At the r2SCAN level, ZnN6 in C2 (-2.4% biaxial strain in the (001) plane, other dimensions held) (remark: without LO-TO splitting) shows a highest Γ-point phonon frequency of 2239 cm⁻¹.
According to r2SCAN, Ag3Y2 in I4/mmm (on the lattice of Sc2Ag3) (remark: without LO-TO splitting) has a highest Γ-point phonon frequency of 201 cm⁻¹.
According to PBEsol, φ-AgIn2 in I4/mcm (-4.5% biaxial strain in the (110) plane, other dimensions held) (remark: without LO-TO splitting) has a highest Γ-point phonon frequency of 226 cm⁻¹.
At the PBEsol level, Cd2CsBO3BrCl in R3 (remark: without LO-TO splitting) shows a highest Γ-point phonon frequency of 1223 cm⁻¹.
At the PET-OMat-S+D3(BJ) (machine-learned potential) level, SnAg2BaS2Se2 in C2 (-1% biaxial strain in the (001) plane) (remark: without LO-TO splitting) shows a highest Γ-point phonon frequency of 328 cm⁻¹.
According to LDA, rutile GeO2 in P4_2/mnm (+2% uniaxial strain along [110]) (remark: without LO-TO splitting) has a highest Γ-point phonon frequency of 824 cm⁻¹. Measurements on unstrained GeO2 (rutile, P42/mnm) find a highest zone-centre phonon of 870 cm⁻¹ (single crystal, nonpolarized backscattering Raman).
At the SevenNet-l3i5 (machine-learned potential) level, Sn2CaO5 in C2/c (remark: without LO-TO splitting) shows a highest Γ-point phonon frequency of 735 cm⁻¹.
According to PBEsol, ordered SnS0.2Se0.6Te0.2 in R3m (remark: without LO-TO splitting) has a highest Γ-point phonon frequency of 198 cm⁻¹.
According to PBEsol, MoZrSi2 in P2_1/m (remark: without LO-TO splitting) has a highest Γ-point phonon frequency of 438 cm⁻¹.
At the MACE-MPA-0 (machine-learned potential) level, Co2Ni2GeTi in P4mm (remark: doubtful: it relaxed to a cell whose proportions differ from the given one's by over 8%; without LO-TO splitting) shows a highest Γ-point phonon frequency of 269 cm⁻¹.
At the PBEsol level, Ti4CuRh3 in P4/mmm (remark: without LO-TO splitting) shows a highest Γ-point phonon frequency of 281 cm⁻¹.
At the PBEsol level, Cu2Sb-type AlMnGe (+1% biaxial strain in the (110) plane) (remark: without LO-TO splitting) shows a highest Γ-point phonon frequency of 325 cm⁻¹.
According to r2SCAN, GaCr2C in R3m (remark: without LO-TO splitting) has a highest Γ-point phonon frequency of 681 cm⁻¹.
At the HSE06 level, Cu2MgSiTe3Se in Cm (remark: without LO-TO splitting) shows a highest Γ-point phonon frequency of 386 cm⁻¹.
According to PBEsol, ordered Si0.5Ge0.5 in Pmm2 (remark: without LO-TO splitting) has a highest Γ-point phonon frequency of 469 cm⁻¹. In experiments on Si0.5Ge0.5 (diamond-type random alloy, Fd-3m), the highest zone-centre phonon is 490 cm⁻¹ (film, 300 K, Raman scattering).
At the PET-OMat-S (machine-learned potential) level, SnPb2STe2 in P3m1 (+0.8% biaxial strain in the (0001) plane) (remark: without LO-TO splitting) shows a highest Γ-point phonon frequency of 165 cm⁻¹.
At the vdW-DF3-opt1 level, TaO in R-3m (at 4 GPa) (remark: without LO-TO splitting) shows a highest Γ-point phonon frequency of 354 cm⁻¹.
According to r2SCAN, Na2In2SeTe3 in C2 (remark: without LO-TO splitting) has a highest Γ-point phonon frequency of 199 cm⁻¹.
At the r2SCAN level, CsGeSbBr6 in P312 (on the lattice of CsSnSbBr6) (remark: without LO-TO splitting) shows a highest Γ-point phonon frequency of 176 cm⁻¹.
According to LDA, Ca2SiTe4 in I-42m (remark: without LO-TO splitting) has a highest Γ-point phonon frequency of 360 cm⁻¹.
At the PBEsol level, Mg5Sn3Se8 in R-3m (remark: without LO-TO splitting) shows a highest Γ-point phonon frequency of 248 cm⁻¹.
At the PBEsol level, Co2AgTa in P4/mmm (remark: without LO-TO splitting) shows a highest Γ-point phonon frequency of 250 cm⁻¹.
According to HSE06+D3(BJ), Sc4Se3SCl4 in Fmm2 (+2% biaxial strain in the (001) plane) (remark: without LO-TO splitting) has a highest Γ-point phonon frequency of 331 cm⁻¹.
At the MACE-MPA-0 (machine-learned potential) level, CuRhAg4 in I422 (on the lattice of Mg4RhCu) (remark: without LO-TO splitting) shows a highest Γ-point phonon frequency of 196 cm⁻¹.